When TlAlAs2 [P4/mmm] (at 1.5 GPa) is calculated with PBE+D3(BJ) (remark: doubtful), the density of electronic states g(E) within roughly 0.2 eV on either side of the Fermi level is 0.380 states/eV per atom.

When MoReS2Se2 [R3m] is calculated with vdW-DF-cx, the density of electronic states g(E) within roughly 0.2 eV on either side of the Fermi level is 0.494 states/eV per atom.

When Al₃AuLa [I4mm] (P = 1.5 GPa) is calculated with r2SCAN+rVV10, the density of electronic states g(E) within roughly 0.2 eV on either side of the Fermi level is 0.235 states/eV per atom.

We ran GGA-PBE on In₄Ta₃Zr₃ [Amm2] and found that its density of electronic states g(E) within roughly 0.2 eV on either side of the Fermi level is 0.806 states/eV per atom.

We ran GGA-PBE on B1 NbC and found that its density of electronic states g(E) within roughly 0.2 eV on either side of the Fermi level is 0.373 states/eV per atom and its ⟨vF⟩ is 7.989 10⁵ m/s.

When In [P6/mmm] is calculated with GGA-PBE, the density of electronic states g(E) within roughly 0.2 eV on either side of the Fermi level is 0.559 states/eV per atom and the ⟨vF⟩ is 13.01 10⁵ m/s.

We ran GGA-PBEsol on PdPt₃Si₄ [Pm] (applied [001]–[100] shear of +1.2%) and found that its density of electronic states g(E) within roughly 0.2 eV on either side of the Fermi level is 0.233 states/eV per atom, its strain-induced change in total energy is 0.687 meV atom⁻¹ and its shear stress component is 1.208 GPa.

When TiSSe [P6₃mc] is calculated with LDA (remark: doubtful), the density of electronic states g(E) within roughly 0.2 eV on either side of the Fermi level is 0.294 states/eV per atom.

When Mo is calculated with GGA-PBE, the density of electronic states g(E) within roughly 0.2 eV on either side of the Fermi level is 0.642 states/eV per atom, the ⟨vF⟩ is 7.876 10⁵ m/s, the GH is 120.0 GPa, the Hill-averaged Young's modulus is 311.9 GPa, the second-order elastic constant C11 is 462.8 GPa and the second-order elastic constant C12 is 156.6 GPa. In the lab, it shows a shear modulus of 116 GPa (bcc), a Young's modulus of 331 GPa (wire), a C11 of 455 GPa (single crystal) and a C12 of 168 GPa (single crystal, 298 K).

When NbWS3Se [P3m1] (+2% uniaxial strain along [11-20], other dimensions held) is calculated with GFN1-xTB (tight binding), the density of electronic states g(E) within roughly 0.2 eV on either side of the Fermi level is 0.785 states/eV per atom, the strain-induced change in total energy is 3.219 meV atom⁻¹ and the longitudinal stress in uniaxial tension (+) or compression (−) is 2.837 GPa.

We ran r²SCAN on Pd and found that its density of electronic states g(E) within roughly 0.2 eV on either side of the Fermi level is 2.076 states/eV per atom, its ⟨vF⟩ is 2.880 10⁵ m/s, its GH is 41.32 GPa, its Hill-averaged Young's modulus is 115.4 GPa, its second-order elastic constant C11 is 216.8 GPa and its second-order elastic constant C12 is 170.9 GPa. Measurements on Pd (Fm-3m) find a shear modulus of 50 GPa (fcc, 298 K, annealed), a Young's modulus of 112 GPa, a C11 of 226 GPa (fcc, single crystal, 298 K) and a C12 of 176.1 GPa (0 K, low-temperature limit).

When CuW [Pmma] is calculated with LDA, the density of electronic states g(E) within roughly 0.2 eV on either side of the Fermi level is 0.607 states/eV per atom and the ⟨vF⟩ is 4.603 10⁵ m/s.